{"compound": "Ga6PN5", "space_group": "Cm", "method": "DFT (PBEsol)", "remark": "doubtful", "average ε∞": 10.05}
{"compound": "tetragonal Ca₂BaNSb", "space_group": "P4/mmm", "method": "PET-OMat-S+D3(BJ) (machine-learned potential)", "Voigt–Reuss–Hill shear modulus [GPa]": 39.72, "polycrystalline Young's modulus (Hill) [GPa]": 94.97, "C11 [GPa]": 108.1, "C12 [GPa]": 43.08, "C13 [GPa]": 15.59, "C33 [GPa]": 106.1}
{"compound": "NaLiTaNbO6", "space_group": "R3", "system": "Cd substituting for Li, 1 in 4", "method": "DFT (PBEsol)", "total spin magnetic moment of the cell [Bohr magnetons]": 0.972, "highest spin moment of any atom [Bohr magnetons]": 0.149}
{"compound": "rhombohedral LiNaGeTeO₆", "space_group": "R3", "method": "B3LYP", "remark": "doubtful: it includes the strain energy of another functional's geometry", "mixing energy relative to Na₂GeTeO₆ and Li₂GeTeO₆ in the R3 structure [meV/atom]": 4.841}
{"compound": "rhombohedral ordered Sn₀.₂₅Si₀.₇₅(11-20) surface", "space_group": "R3m", "system": "6.1 Å thick hydrogen-passivated film", "method": "DFT (PBE)", "E_vac − E_CBM [eV]": 3.38}
{"compound": "rhombohedral PbBrI", "space_group": "R3m", "system": "two-dimensional (2D) nanosheet, 2-layer stack", "method": "HSE06@PBE", "calculated energy band gap [eV]": 3.28}
{"compound": "orthorhombic Sn₂LaNaO₆", "space_group": "Amm2", "method": "SevenNet-l3i5 (machine-learned potential)", "average volume per atom [Å^3/atom]": 13.6}
{"compound": "trigonal selenium", "space_group": "P3₁21", "system": "neutral Hᵢ center, (0001) biaxial strain ε = +3%, 27-atom cell, relative to the pure elements", "method": "rev-vdW-DF2", "formation energy E_f [eV]": 0.90}
{"compound": "In2CS", "space_group": "R3m", "system": "(11-20) surface, 5.8 Å film", "method": "DFT (PBE)", "E_vac − E_VBM [eV]": 4.76}
{"compound": "body-centered tetragonal indium", "system": "neutral Nᵢ center, simulation box of 27 atoms", "method": "DFT (PBE)", "density of states within about 0.4 eV of the Fermi energy [states/eV per atom]": 0.457}
{"compound": "wulfenite (lead molybdate)", "space_group": "I4₁/a", "system": "(001) facet, 6.0 Å thick layer", "method": "DFT (PBEsol)", "calculated min. direct gap [eV]": 3.179}
{"compound": "alpha-lead(II) fluoride", "space_group": "Pnma", "method": "DFT (PBEsol)", "calculated largest gap near EF [eV]": 4.196, "calculated HOMO-LUMO gap [eV]": 4.196, "lab value": "PbF2 (Fm-3m): band gap 5.84 eV (298 K, reflectance)"}
{"compound": "CoAl", "space_group": "R-3m", "system": "(10-10) surface, 4.6 Å film", "method": "DFT (PBEsol)", "γ_surf [J/m2]": 1.76}
{"compound": "orthorhombic dinickel silicide(001) surface", "system": "10.5 Å thick layer", "method": "DFT (PBEsol)", "density of states within about 0.2 eV of the Fermi energy [states/eV per atom]": 0.439}
{"compound": "rhombohedral GST124", "system": "neutral V(Ge) center, simulation box of 28 atoms", "method": "DFT (PBE)", "mean outward displacement of first-shell atoms from the defect site [Å]": -0.054, "maximum host-atom displacement [Å]": 0.469}
{"compound": "tetragonal Ga₂PtFe(110) surface", "space_group": "P4/mmm", "system": "10.5 Å thick layer", "method": "DFT-LDA", "remark": "doubtful: it includes the strain energy of another functional's geometry", "γ_surf [J/m2]": 1.56}